Calculated properties

B3LYP gives tetragonal Mo5Si3 a net moment of 0.00 μB per atom.
revTPSS gives Ruddlesden-Popper Sr2TiO4 (remark: without LO-TO splitting) a top optical phonon of 554 cm⁻¹. In experiments on it, the highest zone-centre phonon is 578 cm⁻¹ (powder, Raman).
DFT-PBE gives NaCl-type BaSe an isotropic shear modulus of 21.2 GPa, an isotropic Young's modulus of 53.3 GPa, an isotropic Poisson's ratio of 0.253, an elastic constant C11 of 80.1 GPa, an elastic constant C12 of 14.0 GPa and an elastic constant C13 of 14.0 GPa.
DFT-PBE predicts that LaPO4 (space group P21/c) has a static permittivity of 13.7. In experiments on it, the static permittivity is 11.1 (ceramic, microwave frequency).
HSE06+D3 predicts that Hg3AsS4Br (space group P63mc) has an energy of formation of -0.29 eV per atom.
PBE0 predicts that KEuGeS4 (space group P21) has a lattice constant a of 6.623 Å, a lattice constant b of 6.744 Å, a lattice constant c of 8.712 Å and a cell angle β of 106.93 degrees.
r2SCANh gives orthorhombic CaZrO3 (space group Pnma) a calculated least direct gap of 5.47 eV.
vdW-DF2 predicts that NaCl-type KI has an energy of formation of -1.63 eV per atom. As measured, it has a formation enthalpy of -327.9 kJ/mol (298 K).